Computed values

O<sub>4</sub>TaW in P-6m2, Nb at the Ta position, 1 out of 4; DFT-r2SCAN (remark: doubtful: it includes the strain energy of another functional's geometry); substitutional energy: 0.10 eV
CdMnSe<sub>2</sub> in Cm; DFT-HSE06; calculated maximum bandgap in the neighbourhood of the Fermi energy: 2.084 eV; calculated gap between the highest occupied and lowest unoccupied levels: 2.084 eV; largest atomic spin magnetic moment: 4.398 Bohr magnetons
(100)-oriented NiRuSi<sub>2</sub> surface in P2<sub>1</sub>, film thickness 4.6 Å; WC (remark: doubtful: it includes the strain energy of another functional's geometry); specific surface energy: 2.63 J/m2
CdHgS<sub>4</sub>Zn<sub>2</sub> in R3m, P at the S position (next to 1 Hg and 3 Zn), 25% P doping; DFT-PBEsol; lattice parameter along the a axis: 3.893 Å; unit-cell edge length c: 40.05 Å; average distance from the dopant site to its 4 nearest neighbors: 2.388 Å; atomic volume change ΔΩ/Ω<sub>0</sub>: -0.761 %
gray tin (Sn), (110) slab, H-terminated 4.6 Å slab; DFT-PBEsol; IP: 4.89 eV
MoSe<sub>4</sub>W in P-3m1, neutral Se-on-W antisite, 36-atom supercell, referenced to the pure elements; PBE+D3(BJ); formation energy E<sub>f</sub>: 4.65 eV
BCTi<sub>2</sub>, (100) slab, thickness t ≈ 9 Å (ordered-cell indices), Hf substitution at the outermost Ti sites; DFT-PBEsol; calculated E<sub>g</sub>: 0.00 eV
AlGaP<sub>2</sub> in Cm, neutral P monovacancy (site 3 of 6), 36-atom supercell, referenced to the pure elements; PET-OMat-S (machine-learned potential); formation energy E<sub>f</sub>: 3.63 eV
SnPS3 in Pc, neutral P-on-S antisite (site 1 of 6), 40-atom cell; rVV10; mean radial displacement of the defect's first coordination shell (positive outward): 0.012 Å; largest host-atom relaxation distance: 0.212 Å
α-Fe, substitutional Hf dopant, 12.5% Hf doping; DFT (LDA); N(E) within ~0.4 eV of E<sub>F</sub>: 0.866 states/eV per atom; electron spin polarization in an energy window around E<sub>F</sub>: 15.20 %; total magnetization of the cell: 13.08 Bohr magnetons; largest atomic spin magnetic moment: 2.183 Bohr magnetons
(100)-oriented Au<sub>5</sub>Pt surface in C2/m, film thickness 14.2 Å; DFT-PBE; specific surface energy: 0.79 J/m2
GaInO<sub>3</sub> in R32, N at the O position (next to 2 Ga and 2 In), 8.33% N doping; DFT-PBEsol; calculated maximum bandgap in the neighbourhood of the Fermi energy: 0.688 eV; calculated gap between the highest occupied and lowest unoccupied levels: 0.000 eV [experiment: undoped GaInO3 (β-Ga2O3 type, C2/m): band gap 3.3 eV (approximate)]
HfO2 in Pca21, (100) surface, 10.4 Å film; DFT (LDA) (remark: doubtful: it includes the strain energy of another functional's geometry); specific surface energy: 2.02 J/m2
Al<sub>4</sub>InSb<sub>5</sub> in R3m; PET-OMat-S (machine-learned potential); formation energy from the elements: -0.13 eV per atom
(11-20)-oriented ClLi<sub>4</sub>P surface in R-3m, film thickness 10.5 Å; LAK (remark: doubtful: it includes the strain energy of another functional's geometry); specific surface energy: 0.44 J/m2
FeSi-type RuSi in P2<sub>1</sub>3, Ge at the Si position, 1 out of 16; DFT-r2SCAN (remark: doubtful: it includes the strain energy of another functional's geometry); substitutional energy: 0.85 eV
MoNbTe<sub>4</sub> in P-6m2, neutral Te-on-Mo antisite, 24 atoms per supercell; rev-vdW-DF2; mean radial displacement of the defect's first coordination shell (positive outward): 0.214 Å; largest host-atom relaxation distance: 0.214 Å
Ga5P4As in Cm; DFT-PBEsol; formation energy from the elements: -0.39 eV per atom
L12 PdAu3 in Pm-3m; DFT-PBE; formation energy from the elements: -0.08 eV per atom [experiment: PdAu3 (alloy, Fm-3m): formation enthalpy -0.082 eV/atom (298 K, direct reaction calorimetry)]
(010)-oriented CrN<sub>5</sub>Ti<sub>2</sub>Zr<sub>2</sub> surface in Immm, film thickness 8.7 Å; DFT-PBEsol; specific surface energy: 1.38 J/m2
tetragonal BaO<sub>2</sub>, Lu at the Ba position, 1 out of 8; DFT-PBEsol; lattice parameter along the a axis: 3.780 Å; unit-cell edge length c: 6.623 Å; average distance from the dopant site to its 10 nearest neighbors: 2.525 Å; atomic volume change ΔΩ/Ω<sub>0</sub>: -1.579 %
Ir<sub>2</sub>Si<sub>2</sub>TaZr in Pmn2<sub>1</sub>, neutral Si-on-Ir antisite (site 2 of 2), 24-atom supercell, referenced to the pure elements; DFT-PBEsol; formation energy E<sub>f</sub>: 1.85 eV
(100)-oriented FeB-type SiTi surface in Pnma, film thickness 6.4 Å; DFT-PBEsol; WF: 2.69 eV
(010)-oriented GeSSnTe surface in Cm, film thickness 4.2 Å; WC; CBM depth below vacuum: 3.79 eV